When La12Sb3PO28 in C2/m is calculated with r2SCANh, the mean atomic volume is 14.6 Å^3/atom.
We ran r2SCAN meta-GGA on U3Ni4Si4 in Immm and found that its mean atomic volume is 16.6 Å^3/atom.
When SmBi2O4Br in P4/mmm is calculated with r2SCAN+D4, the mean atomic volume is 17.6 Å^3/atom. In the lab, it shows a volume of 17.56 Å³/atom (diffraction).
When rhombohedral Bi in R-3m (no spin) is calculated with r2SCAN meta-GGA, the mean atomic volume is 36.8 Å^3/atom. When Bi (R-3m) is measured, the volume is 35.38 Å³/atom (diffraction).
When lithium zirconium nitride (Li2ZrN2) in P-3m1 is calculated with DFT-LDA, the mean atomic volume is 9.7 Å^3/atom.
We ran r2SCAN+U on Sr2NiUO6 in P21/c and found that its mean atomic volume is 13.6 Å^3/atom.
When AgCu2PS4 in Pmn21 is calculated with r2SCAN meta-GGA, the mean atomic volume is 18.4 Å^3/atom.
We ran r2SCAN+rVV10 on In2SnBi2 in C2/m and found that its mean atomic volume is 29.1 Å^3/atom.
We ran r2SCAN meta-GGA on BaAgInSn2 in I4mm and found that its mean atomic volume is 28.7 Å^3/atom.
When diphosphorus trisulfide (P2S3) in P21/c is calculated with r2SCAN+rVV10, the mean atomic volume is 22.6 Å^3/atom.
We ran HSE06 hybrid DFT on AgCuHgSnTe4 in I-4 and found that its mean atomic volume is 32.1 Å^3/atom.
We ran r2SCANh on ZrBe8Sn7As16 in I-4 and found that its mean atomic volume is 22.2 Å^3/atom.